Simulation summary

## KO4I(001) surface (I41/a, no. 88), thickness t = 13.0 Å
LDA results
VBM depth below vacuum: 7.88 eV

## ordered WS1.5Se0.5 (C2/m, no. 12), Bi_W defect (next to 4 S and 2 Se), 1-in-8 replacement
PBE+D3(BJ) results
remark: doubtful
total magnetic moment per cell: 0.255 Bohr magnetons
highest spin magnetic moment among all atomic sites: 0.031 Bohr magnetons

## ordered Si0.5Ge0.375Sn0.125 (P3m1, no. 156), Va_Si (q = 0) defect (site 4 of 4), 32-atom cell, μ_i = μ_i(pure element)
LDA results
remark: doubtful: it includes the strain energy of another functional's geometry
formation enthalpy: 2.50 eV

## BaTi2As2O (P4/mmm, no. 123)
GGA-PBE results
a-axis length: 4.060 Å
lattice constant c: 7.397 Å
observed: a = 4.046, c = 7.272 Å (powder)